First-principles data

| compound | symmetry | case | functional | result | lab value |
|---|---|---|---|---|---|
| Ta2V2CN3 | P3m1 | - | r2SCAN | unit-cell edge length a 3.142 Å; c 11.27 Å | - |
| Mg3YRhNi7 | R3m | Co substituting for Rh, 1 in 4 | r2SCAN | unit-cell edge length a 4.848 Å; c 24.28 Å; ⟨d_NN⟩ (dopant site, 12-fold coordination) 2.679 Å; change in cell volume per atom -0.145 % | - |
| KPO2F2 | Pnma | Si substituting for P, 1 in 4 | HSE06 | unit-cell edge length a 8.295 Å; lattice constant b 6.200 Å; c 7.839 Å; ⟨d_NN⟩ (dopant site, 4-fold coordination) 1.591 Å; change in cell volume per atom 2.013 % | - |
| Y3CuSiSe7 | P63 | - | r2SCAN | unit-cell edge length a 10.31 Å; c 6.035 Å | a = 10.269, c = 5.954 Å (single crystal, single-crystal X-ray diffraction) |
| magnesium aluminate | I41/amd | - | HSE06 | unit-cell edge length a 5.712 Å; c 8.080 Å | - |
| HfRhSi | Pnma | - | r2SCAN | unit-cell edge length a 6.490 Å; lattice constant b 3.898 Å; c 7.409 Å; density ρ 10.97 g/cm3; mean nearest-neighbour distance 2.542 Å; smallest interatomic separation 2.426 Å | - |
| Sr2PdGa10 | I4/mmm | Ba dopant on a Sr site (BaSr), 1 in 4 | r2SCAN | unit-cell edge length a 4.413 Å; c 26.99 Å; ⟨d_NN⟩ (dopant site, 16-fold coordination) 3.438 Å; change in cell volume per atom 1.349 % | - |
| MoReS3Te | Pm | Sb substituting for Mo (3-fold site), 1 in 4 | r²SCAN+rVV10 | unit-cell edge length a 5.794 Å; lattice constant b 3.257 Å; c 13.24 Å; ⟨d_NN⟩ (dopant site, 3-fold coordination) 2.556 Å; change in cell volume per atom 4.226 % | - |